Computed values

1. GaInSc<sub>3</sub>N<sub>5</sub> in I4mm, ε_[001] = +1%, uniaxial: DFT (PBE) volume 11.7 A^3/atom
2. hexagonal GaS: PBE+D3(BJ) volume 21.5 A^3/atom; vs lab value: volume = 21.57 Å³/atom (diffraction)
3. ordered InSb<sub>0.5</sub>As<sub>0.5</sub> in P-4m2, in the Ga<sub>2</sub>SbAs lattice: PW91 (remark: doubtful: the gap is so narrow that the bands may be crossed or inverted) computed smallest direct gap 0.036 eV; vs lab value: InSb0.5As0.5 (alloy, zinc blende, F-43m): band gap = 0.11 eV (film, 5 K, magneto-infrared transmission)
4. Al<sub>2</sub>Cu<sub>2</sub>Co in R3m: DFT (PBEsol) density of states within about 0.2 eV of the Fermi energy 0.705 states/eV per atom, spin polarisation in the vicinity of the Fermi level -41.09 %, highest spin magnetic moment among all atomic sites 1.167 μB
5. NbNi<sub>3</sub>Li<sub>2</sub>O<sub>8</sub> in P6<sub>3</sub>mc, (0001) biaxial strain, ε = -3%: SevenNet-l3i5 (machine-learned potential) strain energy 10.92 meV/atom, half-trace of the in-plane stress tensor (compression negative) -5.788 GPa
6. TaAs in I4<sub>1</sub>md: DFT (PBE) volume 17.6 A^3/atom
7. Al4P3As in Amm2: PW91 volume 21.5 A^3/atom
8. ordered InTe<sub>0.5</sub>S<sub>0.5</sub> in Fdd2: DFT-LDA (remark: doubtful: it includes the strain energy of another functional's geometry) relative energy vs. Pmn21 ordering -10.72 meV/atom
9. Ta2Si2CGe3 in Cmm2: DFT-LDA (remark: doubtful: the cell's symmetry or starting geometry may have kept it from a lower structure) density of states within about 0.4 eV of the Fermi energy 0.459 states/eV per atom
10. TiSi in Cmmm, (001) biaxial strain, ε<sub>∥</sub> = +3%, ε<sub>⊥</sub> = 0: DFT-LDA (remark: without LO-TO splitting) highest phonon wavenumber at q = 0 (without LO–TO splitting) 339 1/cm
11. PbTe in P63/mmc: DFT (PBEsol) volume 41.5 A^3/atom; vs lab value: PbTe (Fm-3m): volume = 33.36 Å³/atom (120 K, diffraction)
12. SnGeCSe in R3m: PBE+D3(BJ) volume 22.3 A^3/atom